[r2SCAN with independent particles and r2SCAN's gap, where absorption reaches 1 per μm] Zn2Ba3As2O2 (R-3m) (remark: by direct transitions alone, 0.05 eV above the indirect gap): absorption onset (α = 1 μm⁻¹) = 1.14 eV
[r2SCAN+D4] BiSbSeS2 (P3m1): volume per atom = 26.7 Å³/atom
[r2SCAN, of the electrons alone, at long wavelengths] K8Cr4UO18(NO3)2 (P-1): index of refraction = 1.662, linear birefringence = 0.117
[HSE06] B1 lanthanum monoarsenide: volume per atom = 29.5 Å³/atom [measured: volume 28.72 Å³/atom (diffraction)]
[r2SCAN+rVV10, averaged at 300 K] MnLiSb (P4/nmm): average hole effective mass = 0.75 mₑ
[evGW0 from r2SCAN] RbLiF2 (I-42d): minimum vertical QP gap in eigenvalue-only self-consistent GW with fixed W (evGW0) = 11.62 eV
[r2SCAN] manganous sulfide (P63/mmc): theoretical density = 4.24 g/cm3, E_compound − E_competing phases = 30 meV atom⁻¹, cohesive energy = 4.18 eV atom⁻¹ [measured: MnS (Fm-3m): density 4 g/cm³, cohesive energy 773.7 kJ/mol (enthalpy of atomisation at 298 K)]
[r2SCAN] RbAu (P42/nmc): volume per atom = 36.7 Å³/atom [measured: RbAu (Pm-3m): volume 34.64 Å³/atom (diffraction)]